Computed values

tetragonal AlBSb2 [P-4m2] / HSE06 / calculated energy gap: 0.59 eV
zinc-blende SZn / TPSS / hole effective mass (harmonic mean over directions): 0.378 mₑ; vs experiment: hole mass = 0.59 m_e (zincblende, 300 K)
Pt [Fm-3m] / PBEsol / λ_e-ph: 0.547 / mean free path l_e of conduction electrons at 300 K: 5.827 nm; vs experiment: electron–phonon coupling constant = 0.6 (empirical, from tunnelling, Tc and specific heat)
fluorite-type Ga2Pt / PBEsol / stiffness matrix element C44: 29.09 GPa / direction-averaged Drude plasma frequency: 8.247 eV / mean ρ_0 × λ over crystal directions: 8.103 10⁻¹⁶ Ω m² / Poisson's ratio from the Hill-averaged bulk and shear moduli: 0.417 / polycrystalline P-wave velocity: 3.863 km/s / speed of sound (shear waves, polycrystal): 1.459 km/s
trigonal C2SiTi [P3m1] / PBEsol / stiffness matrix element C13: 136.5 GPa / stiffness matrix element C33: 187.8 GPa / stiffness matrix element C44: 71.97 GPa / Poisson's ratio from the Hill-averaged bulk and shear moduli: 0.311 / polycrystalline P-wave velocity: 8.852 km/s / speed of sound (shear waves, polycrystal): 4.640 km/s
TiWAlC [P-6m2] / PBEsol / electronic DOS in a window of about ±0.2 eV centered on the Fermi energy: 0.529 states/eV per atom / Voigt–Reuss–Hill shear modulus: 127.2 GPa / E_Hill: 311.2 GPa / stiffness matrix element C11: 353.6 GPa / stiffness matrix element C12: 93.05 GPa / stiffness matrix element C13: 118.1 GPa
marcasite-type As2Os / LDA / hole effective mass (harmonic mean over directions): 1.144 mₑ
hcp Os / PBEsol / electronic DOS in a window of about ±0.2 eV centered on the Fermi energy: 0.588 states/eV per atom / direction-averaged Drude plasma frequency: 8.576 eV / Drude ħω_p (ab-plane component): 8.083 eV / ω_p ∥ c: 9.487 eV / mean ρ_0 × λ over crystal directions: 5.511 10⁻¹⁶ Ω m² / in-plane ρλ product: 6.386 10⁻¹⁶ Ω m²
TiNbN2 [P-6m2] / PBE / heat of formation: -1.27 eV atom⁻¹
half-Heusler HfNiSi / PET-OMAD-S (machine-learned potential) / polycrystalline P-wave velocity: 5.351 km/s / speed of sound (shear waves, polycrystal): 2.981 km/s / Debye temperature (elastic): 394.8 K
tetragonal N3VZr2 [I4/mmm] / PBEsol (remark: not the ground state; without LO-TO splitting) / highest phonon wavenumber at q = 0 (without LO–TO splitting): 661 1/cm
cubic O4SiTi [F-43m] / PBEsol (remark: doubtful) / hole effective mass (harmonic mean over directions): 1.633 mₑ
rhombohedral CNNaO [R3m] / MS2 / heat of formation: -0.91 eV atom⁻¹; vs experiment: formation enthalpy = -1.05 eV/atom (298.15 K, critically evaluated thermochemical data)
rock-salt CaSe, P = 2 GPa / PBEsol (remark: without LO-TO splitting) / highest phonon wavenumber at q = 0 (without LO–TO splitting): 196 1/cm; vs experiment: CaSe (Fm-3m) at ambient pressure: highest zone-centre phonon = 168 cm⁻¹ (single crystal, infrared reflection)
MgGeN2 [R-3m], -1.5% biaxial strain in the (0001) plane / HSE06@PBE / calculated E_g^dir: 4.312 eV; vs experiment: MgGeN2 (Pna21): band gap = 4.28 eV (film, optical transmittance)
hexagonal AuGeLi [P6_3/mmc] / r2SCAN / bulk elastic modulus: 74 GPa